First-principles data

NbP in I4$_{1}$md by CHGNet 0.3.0 (machine-learned potential) → average volume per atom 16.2 Å^3/atom
Sn$_{2}$Ge$_{3}$Si$_{3}$ in P3m1 by PBE → average volume per atom 25.4 Å^3/atom
GeSi4 in R3m, -2.25% uniaxial strain along [11-20] by PBEsol → average volume per atom 20.3 Å^3/atom
VSc$_{5}$N$_{6}$ in P$\bar{3}$m1 by PBE → average volume per atom 11.0 Å^3/atom
Cs2SnBr3I3 in R3m by r2SCAN → average volume per atom 42.1 Å^3/atom
KFeTi3O8 in Cm by PBE+U → average volume per atom 12.1 Å^3/atom
AlGa$_{2}$Sb$_{3}$ in Pm, +2% [001] uniaxial strain by r2SCAN → average volume per atom 29.5 Å^3/atom
ScAuCl$_{4}$ in C2/m, P = 1.5 GPa by PBE+D3(BJ) → average volume per atom 23.6 Å^3/atom
Ni$_{3}$PtSi$_{4}$ in Pm by LDA → average volume per atom 12.3 Å^3/atom
GaIn2N3 in P3m1 by PBE → average volume per atom 14.6 Å^3/atom
mu-Fe$_{6}$Ta$_{7}$ by PET-OMat-S (machine-learned potential) → average volume per atom 14.6 Å^3/atom
Mg2TiHfO6 in R3 by PBE → average volume per atom 11.2 Å^3/atom
IrSrBa$_{2}$O$_{6}$ in Fm$\bar{3}$m, -1% [001] uniaxial strain by PBEsol (remark: not the ground state) → average volume per atom 15.4 Å^3/atom; vs lab value: unstrained IrSrBa2O6 (R-3m): volume 15.63 Å³/atom (298 K, diffraction)
Al$_{8}$P$_{7}$As in Cm by GFN1-xTB (tight binding) → average volume per atom 22.8 Å^3/atom
P2Se5 in Fdd2, +1.2% biaxial strain in the (100) plane by optB88-vdW → average volume per atom 29.4 Å^3/atom; vs lab value: unstrained P2Se5 (P21/c): volume 26.97 Å³/atom (295 K, diffraction)
rock-salt YTe by PBE → average volume per atom 29.3 Å^3/atom; vs lab value: volume 28.30 Å³/atom (diffraction)
HfZr2TiO8 in Cm, +1.5% biaxial strain in the (010) plane by r2SCAN → average volume per atom 13.8 Å^3/atom
MgHgSeTe in R3m by PBE → average volume per atom 32.5 Å^3/atom
Si$_{5}$GeSb$_{8}$ in Pm by PBEsol → average volume per atom 32.3 Å^3/atom
Cd$_{3}$SeTe$_{2}$ in I$\bar{4}$m2 by SevenNet-0 (machine-learned potential) → average volume per atom 34.2 Å^3/atom
MgTiS3 in P1 by LDA → average volume per atom 18.8 Å^3/atom
B2NP in P-6m2 by LDA → average volume per atom 11.6 Å^3/atom
BaB6 in Pm-3m, -1.5% biaxial strain in the (111) plane by revPBE+D3(BJ) → average volume per atom 10.6 Å^3/atom; vs lab value: unstrained BaB6 (Pm-3m): volume 11.11 Å³/atom (diffraction)
Nb$_{4}$P$_{2}$O in P$\bar{6}$m2 by MS2 → average volume per atom 15.6 Å^3/atom